Simulation summary

| Crystal | Space group | System | experiment | Method | Remark | Result |
|---|---|---|---|---|---|---|
| Al4MgY | No. 186 | - | - | DFT (r2SCAN) | - | shear elastic modulus 31 GPa; Young's modulus (Y) 82 GPa |
| NiAs-type CrTe | P63/mmc | - | - | DFT (PBE) | - | mass density 6.42 g/cm^3; formation energy with respect to competing phases 153 meV atom⁻¹; crystal binding energy relative to isolated atoms 3.28 eV per atom; total DOS at the Fermi energy 0.46 per eV per atom |
| IrZr4Si4 | No. 12 | compare: mixture | - | RPBE | - | RPBE equilibrium volume 17.55 Å3/atom; formation energy computed using the RPBE functional -0.976 eV per atom |
| CuLa2CsSe4 | No. 160 | without spin polarization | - | r2SCAN+rVV10 | - | E_form -1.74 eV per atom |
| Ni3S2 | R32 | - | volume = 13.50 Å³/atom (diffraction) | DFT (PBE) | - | atomic volume 13.5 Å3/atom |
| NaTiVO4 | P21/m | - | - | DFT (r2SCAN) | - | max. atomic moment 1.43 μB; net magnetization 0.00 T; ferromagnetic stabilization energy relative to the lowest competing magnetic order -6 meV per magnetic atom |
| Hf11Ge5O32 | No. 3 | - | - | hybrid DFT (HSE06) | - | theoretical min. direct gap 5.75 eV; theoretical E_g (with SOC) 5.66 eV; mass density 8.84 g/cm^3; formation energy with respect to competing phases 58 meV atom⁻¹ |
| ThIr2Si2 | P4/nmm | - | - | DFT (r2SCAN) | - | net spin moment 0.00 μ_B/atom |
| FeBi2O2F4 | No. 64 | - | - | r2SCAN+U | - | E_form -2.17 eV per atom |
| BaSr2Ca4 | I4/mmm | - | - | DFT (r2SCAN) | - | theoretical E_gap 0.00 eV |
| Rh3NiLi4O8 | No. 166 | - | - | DFT (r2SCAN) | - | E_form -1.46 eV per atom |
| LaRu2P2 | I4/mmm | - | - | DFT (PBE) | - | atomic volume 17.8 Å3/atom |
| GaSrSiH | No. 156 | - | - | r2SCANh | - | theoretical min. direct gap 1.86 eV; mass density 4.14 g/cm^3; formation energy with respect to competing phases -19 meV atom⁻¹ |
| IrScMgLiO6 | No. 146 | - | - | DFT (r2SCAN) | - | atomic volume 10.6 Å3/atom |
| Ca3LaSbTe3 | P42/mcm | - | - | hybrid DFT (HSE06) | - | theoretical E_gap 0.78 eV |
| VTiP2 | No. 58 | - | - | DFT (r2SCAN) | - | net spin moment 0.00 μ_B/atom |
| CaNiIn2 | Cmcm | - | - | DFT (r2SCAN) | - | net spin moment 0.00 μ_B/atom |
| potassium astatide | No. 221 | - | - | DFT (r2SCAN) | - | mass density 4.81 g/cm^3; formation energy with respect to competing phases 53 meV atom⁻¹ |
| Sn2Cu2Mg2Ba | No. 166 | - | - | DFT (r2SCAN) | - | E_form -0.21 eV per atom |
| cadmium cyanamide | No. 160 | - | - | r2SCAN+rVV10 | the crystal is unstable | energy released on O2 uptake 5.08 eV per molecule |
| BeCoFeV | No. 216 | - | - | DFT (r2SCAN) | - | E_form -0.18 eV per atom |
| spinel cobalt rhodite | - | - | - | r2SCAN+U | - | theoretical min. direct gap 1.28 eV |
| MoClF2 | No. 141 | element: Mo | - | r2SCAN+U (U by linear response) | - | r2SCAN+U band gap (on-site term only, from r2SCAN linear response) 4.23 eV |
| B2 NiGa | Pm-3m | - | - | DFT (r2SCAN) | - | mass density 8.95 g/cm^3; crystal binding energy relative to isolated atoms 4.11 eV per atom; total DOS at the Fermi energy 0.40 per eV per atom |
| Ba2SbBr | No. 225 | - | - | HSEsol | - | net spin moment 0.00 μ_B/atom |
| RbUF4 | Pbcm | - | - | DFT (r2SCAN) | - | mass density 6.24 g/cm^3; formation energy with respect to competing phases 35 meV atom⁻¹; crystal binding energy relative to isolated atoms 5.27 eV per atom |
| GaLiRb2Br6 | No. 225 | - | - | hybrid DFT (HSE06) | - | theoretical E_gap 2.42 eV |
| CrAl2 | I4/mmm | - | - | DFT (r2SCAN) | - | mass density 4.16 g/cm^3; formation energy with respect to competing phases 80 meV atom⁻¹; crystal binding energy relative to isolated atoms 3.69 eV per atom; total DOS at the Fermi energy 0.20 per eV per atom |
| Mn3Li5O8 | No. 1 | - | - | DFT (r2SCAN) | - | atomic volume 8.3 Å3/atom |
| iron(II) oxide | No. 12 | - | FeO (cubic, Fm-3m): density = 6 g/cm³ (298 K) | r2SCAN+U | - | mass density 5.59 g/cm^3; total DOS at the Fermi energy 0.15 per eV per atom |
| Fe5Se6 | No. 21 | - | - | DFT (r2SCAN) | - | E_form -0.42 eV per atom |
| In3Au2CuSc3 | No. 189 | - | - | DFT (r2SCAN) | - | mass density 8.82 g/cm^3; formation energy with respect to competing phases -36 meV atom⁻¹; crystal binding energy relative to isolated atoms 4.01 eV per atom; total DOS at the Fermi energy 0.23 per eV per atom |